Calculated properties

(110) B2 AlNi surface, 4.1 Å thin film
functional: DFT-LDA
work function: 4.79 eV
experiment: work function 4.8 eV (single crystal, (110) face)

Si2GeO6 (C2), N substituting for O (site 1 of 3), 16.7% N
functional: GGA-PBEsol
net spin moment of the cell: 1 μB
largest spin moment on one atom: 0.550 μB

(010) orthorhombic YSc2In2N5 surface (No. 71), 9.3 Å thin film
functional: GGA-PBEsol
mean distance to the nearest neighbour: 2.253 Å
distance between the film's outermost nuclei: 7.100 Å
shortest distance between two atoms: 2.163 Å

(0001) trigonal tin dioxide surface (No. 154), 10.4 Å thin film
functional: HSE06@PBE
calculated smallest direct gap: 3.454 eV
experiment: bulk SnO2 (tetragonal, P42/mnm): band gap 3.6 eV

(001) orthorhombic PtSn4 surface (No. 68), 6.4 Å thin film
functional: GGA-PBE
remark: doubtful: it includes the strain energy of another functional's geometry
surface energy: 0.58 J/m2

(100) orthorhombic molybdenum digermanide surface, 12.6 Å thin film
functional: DFT-LDA
calculated band gap: 0.00 eV
experiment: bulk MoGe2 (phase not stated): band gap 0 eV (metallic, no gap)

monoclinic Hf2ZrMoPb2 (No. 12), neutral zirconium antisite on the lead site (Zr(Pb)), cell size N_atoms = 36
functional: PW91
density of states within about 0.4 eV of the Fermi level: 0.681 states/eV per atom

monoclinic GaAlInB5N8 (No. 6)
functional: GGA-PBEsol
mean electronic relative permittivity: 5.585
long-wavelength refractive index (mean over directions): 2.363

orthorhombic BAlPSb (No. 25), neutral aluminum vacancy (V(Al)), 32-atom simulation cell, with respect to the elemental phases
functional: GGA-PBE
remark: doubtful
formation energy: -1.28 eV

(100) tetragonal CaMnSi surface (No. 129), 3.9 Å thin film
functional: GGA-PBEsol
density of states within about 0.2 eV of the Fermi level: 0.903 states/eV per atom
largest spin moment on one atom: 2.843 μB

(110) orthorhombic Ti2CuAl surface (No. 47), 9.3 Å thin film
functional: GGA-PBE
mean distance to the nearest neighbour: 2.679 Å
distance between the film's outermost nuclei: 7.299 Å
shortest distance between two atoms: 2.650 Å

MoWSe4 (P-3m1), neutral Se-on-Mo antisite, 36-atom cell
functional: vdW-DF
calculated gap between filled and empty levels: 0.000 eV